Simulation summary

| compound | symmetry | system | method | remark | result | observed |
|---|---|---|---|---|---|---|
| ordered Mg0.5Zn0.5Te | P63mc, no. 186 | - | LDA+U | - | directional harmonic mean hole mass ⟨1/mh*⟩⁻¹ 0.287 m0 | - |
| cuprite red copper oxide | - | -0.5% isotropic strain within the (001) plane | WC | - | directional harmonic mean hole mass ⟨1/mh*⟩⁻¹ 0.375 m0; energy relative to the unstrained structure 0.128 meV per atom; ⟨σ∥⟩ (tension positive) -0.207 GPa | unstrained Cu2O (cuprite, Pn-3m): hole mass = 0.575 m_e (time-resolved cyclotron resonance) |
| wurtzite beryllium selenide | - | - | LDA (VWN) | - | directional harmonic mean hole mass ⟨1/mh*⟩⁻¹ 0.436 m0 | - |
| rock salt strontium monosulfide | Fm-3m, no. 225 | (001) in-plane biaxial strain of +1.5%, no out-of-plane cell relaxation | DFT-PBEsol | - | directional harmonic mean hole mass ⟨1/mh*⟩⁻¹ 0.512 m0; energy relative to the unstrained structure 4.849 meV per atom; ⟨σ∥⟩ (tension positive) 1.914 GPa | - |
| AlGa2N3 | I-4m2, no. 119 | - | DFT-PBE | - | directional harmonic mean hole mass ⟨1/mh*⟩⁻¹ 0.428 m0 | - |
| rock salt lithium chloride | - | - | rSCAN | - | directional harmonic mean hole mass ⟨1/mh*⟩⁻¹ 1.155 m0 | - |
| ordered Mg3Sb0.5As1.5 | Cm, no. 8 | - | DFT-PBEsol | - | directional harmonic mean hole mass ⟨1/mh*⟩⁻¹ 0.149 m0; G_VRH 21.51 GPa; Young's modulus (Voigt–Reuss–Hill average) 56.85 GPa; largest normal-mode wavenumber at the simulation cell's Brillouin-zone center 328.5 1/cm; ΔH_mix relative to Mg3Sb2 (P-3m1) and Mg3As2 (P-3m1) 15.58 meV per atom; Poisson's ratio νH in the Hill approximation 0.322 | - |
| ordered Ge0.25Si0.75 | P3m1, no. 156 | -1% uniaxial deformation along [0001] | DFT-PBE | - | directional harmonic mean hole mass ⟨1/mh*⟩⁻¹ 0.208 m0 | - |
| defect chalcopyrite CdGa2S4 | I-4 | - | DFT (LDA) | - | directional harmonic mean hole mass ⟨1/mh*⟩⁻¹ 0.413 m0 | hole mass = 0.59 m_e (single crystal, 10 K, analysis of measured exciton spectra) |
| BeTe | F-43m | -2% uniaxial strain along [111] | DFT-PBEsol | - | directional harmonic mean hole mass ⟨1/mh*⟩⁻¹ 0.279 m0; G_VRH 41.98 GPa; Young's modulus (Voigt–Reuss–Hill average) 103.4 GPa; energy relative to the unstrained structure 3.547 meV per atom; uniaxial stress (tension positive) -2.449 GPa | - |
| fluorite cadmium difluoride | Fm-3m, no. 225 | - | DFT-PBEsol | - | directional harmonic mean hole mass ⟨1/mh*⟩⁻¹ 2.744 m0; G_VRH 31.68 GPa; Young's modulus (Voigt–Reuss–Hill average) 86.68 GPa; elastic tensor component C11 181.8 GPa; elastic tensor component C12 73.52 GPa; elastic tensor component C44 21.78 GPa | shear modulus = 33 GPa, C11 = 186 GPa (fluorite, single crystal, 300 K, ultrasonic), C12 = 66.74 GPa (fluorite, single crystal, 300 K, ultrasonic), C44 = 21.8 GPa |
| wurtzite AlSb | P63mc | - | DFT-PBE | - | directional harmonic mean hole mass ⟨1/mh*⟩⁻¹ 0.195 m0 | AlSb (F-43m): hole mass = 0.39 m_e |
| cadmium(II) telluride | - | at 2 GPa | DFT-PBE | - | directional harmonic mean hole mass ⟨1/mh*⟩⁻¹ 0.151 m0 | CdTe (zincblende, F-43m) at ambient pressure: hole mass = 0.75 m_e |
| 4H-zinc monosulfide | - | - | BLYP | - | directional harmonic mean hole mass ⟨1/mh*⟩⁻¹ 0.408 m0 | ZnS (phase not stated): hole mass = 0.57 m_e (weighted average) |
| T2-MgAl2C2 | P-3m1 | +1.6% biaxial strain in the (11-20) plane | PBE+D3(BJ) | doubtful | directional harmonic mean hole mass ⟨1/mh*⟩⁻¹ 0.617 m0 | - |
| Cs4HF3 | Pm-3m, no. 221 | - | WC | - | directional harmonic mean hole mass ⟨1/mh*⟩⁻¹ 0.545 m0 | - |